DFT results

Formula & Symmetry & Case & lab value & Functional & Remark & Volume [Å³ per atom] \\
\hline
Al6WO12 & R-3 & - & - & HISS & - & 9 \\
BHf$_{3}$Ni$_{2}$Rh$_{3}$ & P$\bar{6}$2m, hexagonal & - & - & vdW-DF2 & - & 15 \\
AuNiSr$_{4}$ & P4/mmm, tetragonal & - & - & HSE & - & 36 \\
Ni$_{2}$SbSn & P$\bar{6}$m2, hexagonal & - & - & MACE-MPA-0 (machine-learned potential) & - & 18 \\
ordered In$_{0.25}$Al$_{0.75}$N & Amm2, orthorhombic & (001) plane strained biaxially by +3% & - & r²SCAN & - & 12 \\
CuAlTe2 & I-42d & -0.8% biaxial strain in the (001) plane & - & optB86b-vdW+U & - & 28 \\
CuSeTl & P4/nmm, tetragonal & - & - & r2SCAN+rVV10 & - & 22 \\
ClNO & P2$_{1}$/c, monoclinic & pressure: 6 GPa & - & DFT-LDA & - & 13 \\
ordered AlP$_{0.6}$As$_{0.4}$ & R3m, rhombohedral & (0001) plane strained biaxially by +1.2% & - & r2SCAN-L & - & 22 \\
ilmenite-type LiNbO3 & R-3 & - & volume = 11.26 Å³/atom (diffraction) & GGA-PBEsol & - & 11 \\
AgCsF$_{6}$Pt & P312, trigonal & - & - & r²SCAN & - & 21 \\
Ge-IV & - & - & Ge (Fd-3m): volume = 22.63 Å³/atom (diffraction) & HSE & - & 21 \\
Ti2Co3Al & Cmmm & - & - & r²SCAN & - & 13 \\
Al$_{2}$O$_{3}$ & P6$_{3}$/mmc, hexagonal & - & Al2O3 (R-3c): volume = 8.50 Å³/atom (diffraction) & r²SCAN & - & 9 \\
ordered SrAg$_{2}$GaSn$_{0.5}$Si$_{0.5}$ & C2, monoclinic & - & - & GGA-PBEsol & doubtful: it relaxed to a cell whose proportions differ from the given one's by over 8% & 22 \\
F$_{6}$InThTl & P$\bar{6}$, hexagonal & (0001) plane strained biaxially by -1.5% & - & GGA-PBEsol & - & 17 \\